First-principles data

| Compound | Symmetry | System | Theory | Remark | Result | observed |
|---|---|---|---|---|---|---|
| Bi2PbTe4 | I-4m2 | - | GFN1-xTB (tight binding) | - | atomic volume 32.4 Å³ per atom | - |
| Cu3Au7 | C2 | (100) plane strained biaxially by +3% | SevenNet-l3i5 (machine-learned potential) | - | strain energy 10.97 meV per atom; mean biaxial stress (tension positive) 3.384 GPa | - |
| Li2CuTeS3I | Cm | - | PBEsol0 | - | calculated lowest direct bandgap 2.861 eV | - |
| ordered WSe0.25Te1.75 | P3m1 | - | r2SCAN | doubtful: it includes the strain energy of another functional's geometry | ΔE_f -0.11 eV atom⁻¹ | - |
| Cu8Cs3Se6 | C2/m | - | PBEsol | - | shortest Cu–neighbor distance in the first coordination shell 2.353 angstrom; maximum first-shell bond length around copper 3.011 angstrom | - |
| Zn2HgS2Te | P3m1 | - | HSE03 | - | calculated band-gap energy 0.00 eV | - |
| SnSeTe | P3m1 | - | LDA | - | electronic density of states near the Fermi level (within about 0.2 eV) 0.523 states/eV per atom; Fermi-surface average of v_F 7.165 10⁵ m/s | - |
| SnMgAs2 | R3m | - | r2SCAN | doubtful | electronic density of states near the Fermi level (within about 0.2 eV) 0.033 states/eV per atom | - |
| ordered W0.5Mo0.5N | Pmm2 | [100] axis strained uniaxially by -0.75% | r2SCAN | - | maximum first-shell bond length around molybdenum 2.238 angstrom; avg. transverse strain ε_T 0.180 % | - |
| ordered CsZnCl1.5Br1.5 | P-6m2 | (10-10) plane strained biaxially by -1.2% | PET-OMat-S (machine-learned potential) | - | atomic volume 31.6 Å³ per atom | - |
| Pb3ZrSn2O9 | P4mm | - | optB88-vdW | - | hole effective mass m_h* harmonically averaged over directions 1.116 m₀ | - |
| orthorhombic tridymite (silicon(IV) oxide) | C222_1 | [010] axis strained uniaxially by +3% | r2SCAN | - | atomic volume 15.2 Å³ per atom | unstrained SiO2 (C2221): volume = 15.08 Å³/atom (diffraction) |
| ordered Ba0.5Sr0.5ZrO3 | Imm2 | - | MS2 | doubtful: the cell may not be fully relaxed | calculated band-gap energy 3.50 eV | - |
| ordered Mg0.25Cd0.5Zn0.25S | Pm | - | PBEsol | - | bulk modulus B_0 63 GPa | - |
| Al3LuO6 | R3 | - | PBE | - | electron band mass 0.38 m₀ | - |
| Ba2H3NO6 | P-62m | uniaxial ε_[0001] = +2%, ε_⊥ = 0 | r2SCAN | doubtful | hole effective mass m_h* harmonically averaged over directions 1.484 m₀ | - |